| formula | symmetry | case | functional | result | measured |
|---|---|---|---|---|---|
| Zr2N2O | I4/mmm | - | MACE-MPA-0 (machine-learned potential) | frequency of the lowest Γ-point optical mode (negative values denote imaginary frequencies) 130.9 cm-1 | - |
| Li2CuBi | Fm-3m, #225 | - | DFT (LDA) | formation energy from the elements -0.23 eV/atom | - |
| NbV3O8 | C222, #21 | - | DFT-PBE | net magnetization 0.33 μB per atom | - |
| SrZn2N2 | P2/m, #10 | under uniaxial strain of +1.6% in the [100] direction | LAK | DOS near E_F (about ±0.2 eV) 0.157 states/eV per atom | - |
| TaVCN | R3m, #160 | - | DFT-PBE | DOS near E_F (about ±0.2 eV) 0.427 states/eV per atom; avg. Fermi velocity v_F 4.671 10⁵ m/s | - |
| RuVO4 | Cmmm, #65 | (001) in-plane biaxial strain of +0.5% | DFT-PBEsol | maximum distance from V to its first-shell neighbors 1.895 Å; lattice strain perpendicular to the (001) planes -0.485 % | - |
| CsRbCd2F6 | Fm-3m, #225 | under uniaxial strain of -2% in the [111] direction | PET-OMat-S (machine-learned potential) | E_strain 1.197 meV atom⁻¹; applied uniaxial stress (σ > 0 for tension) -1.017 GPa | - |
| HfSiO4 (hafnium silicate) | P-6m2, #187 | (0001) in-plane biaxial strain of -1.5% | PET-OMAD-S (machine-learned potential) | cell volume per atom 22.6 Å3/atom | unstrained HfSiO4 (I41/amd): volume 10.73 Å³/atom (diffraction) |